Computed values

Calculations on PbZnS2 (space group R3m) with rev-vdW-DF2 yield a mean atomic volume of 26.2 A^3/atom.

Calculations on Sc2PBr2Cl (space group Pmmm) (+2% biaxial strain in the (010) plane) with PBE yield a mean atomic volume of 25.8 A^3/atom.

With PBE+D3(BJ), we obtain for Ta2WMoS8 (space group Cm) a mean atomic volume of 18.1 A^3/atom.

Measurements on unstrained LaAlO3 (Pm-3m) find a volume of 11.08 Å³/atom (diffraction). With r²SCAN+D4, we obtain for cubic LaAlO3 (space group Pm-3m) (+0.8% (001) biaxial strain) a mean atomic volume of 10.9 A^3/atom.

With SevenNet-l3i5 (machine-learned potential), we obtain for ordered Ta0.5Nb0.5C (space group P-6m2) (-0.8% (0001) biaxial strain) a mean atomic volume of 13.2 A^3/atom.

With r²SCAN, we obtain for ordered Mg0.25Zn0.75O (space group Pmm2) ([100] axis strained uniaxially by +0.8%) a mean atomic volume of 11.9 A^3/atom.

In experiments on unstrained NiFe (P4/mmm), the volume is 11.49 Å³/atom (diffraction). Calculations on NiFe (space group P-6m2) ([1-100] axis strained uniaxially by -2.4%) with PBEsol yield a mean atomic volume of 10.7 A^3/atom.

Calculations on ordered Hf0.8Ti0.2C (space group Immm) (+0.8% (100) biaxial strain) with MACE-MPA-0 (machine-learned potential) yield a mean atomic volume of 12.3 A^3/atom.